AlInN2 in Cm, +1.5% biaxial strain parallel to (001), zero out-of-plane strain
functional: LDA
average electron effective mass: 0.16 m0

Ag2Ta4O11 in R-3c, in the Na2Ta4O11 lattice
functional: GGA-PBEsol
average electron effective mass: 0.47 m0

ZrTi3Si4 in Pmm2
functional: RPBE
near-Fermi-level density of states (DOS, window half-width ≈ 0.2 eV): 0.470 states/eV per atom

Mg4CdS5 in R3m
functional: PBE+D3(BJ)
atomic volume: 23.3 Å³ per atom

wurtzite SiC, wurtzite input cell
functional: PET-OMat-S (machine-learned potential)
atomic volume: 10.5 Å³ per atom
expt.: volume 10.34 Å³/atom (diffraction)

B2 ScAl in Pm-3m
functional: GGA-PBE
atomic volume: 19.3 Å³ per atom

KGeAsCl2 in P-6m2, at 1.5 GPa
functional: LDA
near-Fermi-level density of states (DOS, window half-width ≈ 0.2 eV): 1.127 states/eV per atom

Pb3SnO4 in Pm, -2% (001) biaxial strain
functional: LDA
E_strain: 6.272 meV atom⁻¹
average in-plane stress (tensile positive): -2.962 GPa

AlTaO4 in P-4m2
functional: GW (G₀W₀@PBE)
computed minimum direct band gap: 4.548 eV

Zr4C3Si in P6_3/mmc
functional: PET-MAD-S 1.6 (machine-learned potential)
ΔE_f: -0.98 eV/atom

MnPtBi in P42/mmc
functional: revTPSS
near-Fermi-level density of states (DOS, window half-width ≈ 0.2 eV): 0.477 states/eV per atom
spin polarisation of the electronic states near the Fermi level: -11.82 %
largest local spin magnetic moment μ_spin: 4.195 Bohr magnetons

LaCuOSe in P4/nmm, -0.5% (110) biaxial strain
functional: r2SCAN+D3(BJ)
harmonic mean of the directional hole effective masses: 0.651 m0
E_strain: 0.457 meV atom⁻¹
average in-plane stress (tensile positive): -0.715 GPa
expt.: LaCuOSe (P4/nmm): hole mass 1.6 m_e (1.7e+21 carriers per cm³, 298 K, Mg-doped, degenerate p-type, epitaxial film, free-carrier absorption)

SnPb2Se2Te in P-3m1
functional: GGA-PBE
ΔE_f: -0.46 eV/atom

BaCaV2O7 in Immm
functional: PBE+U
lattice parameter a: 3.857 Å
unit cell dimension b: 7.509 Å
c: 19.49 Å

PbGe2Se3 in P-3m1, +1.6% (0001) biaxial strain
functional: GGA-PBEsol
E_strain: 3.372 meV atom⁻¹
average in-plane stress (tensile positive): 1.462 GPa

TiTaSiGe in Pmm2, under uniaxial strain of -1% in the [010] direction
functional: r²SCAN
atomic volume: 15.8 Å³ per atom

CaCu2Ge2 in I4/mmm
functional: LDA
ΔE_f: -0.44 eV/atom

wurtzite AlN
functional: PBE+D3
ε(0): 8.6
expt.: static permittivity 8.8 (298 K)

YGa3N4 in Pm-3m
functional: SevenNet-0+D3(BJ) (machine-learned potential)
atomic volume: 11.2 Å³ per atom

W6Mo in Fmmm, -1% (010) biaxial strain
functional: GGA-PBEsol
lattice parameter a: 3.119 Å
unit cell dimension b: 4.498 Å
c: 30.92 Å
calculated density: 18.36 g/cm^3
average distance from each atom to its closest neighbor: 2.701 Å
minimum first-shell distance around W: 2.694 Å

Pb2ZrSnO6 in Pmm2, +1% (001) biaxial strain
functional: GGA-PBE
atomic volume: 14.7 Å³ per atom

Ge5Si6C5 in Cm
functional: LDA
lattice parameter a: 14.96 Å
unit cell dimension b: 3.357 Å
c: 11.34 Å
calculated density: 4.363 g/cm^3
average distance from each atom to its closest neighbor: 1.964 Å
∠(a, c) of the conventional cell: 127.8 degrees

Hf3NiSi4 in Pm
functional: revPBE
near-Fermi-level density of states (DOS, window half-width ≈ 0.2 eV): 0.459 states/eV per atom

YBi in Fm-3m, in the YSb lattice
functional: GGA-PBEsol
bulk modulus B: 76 GPa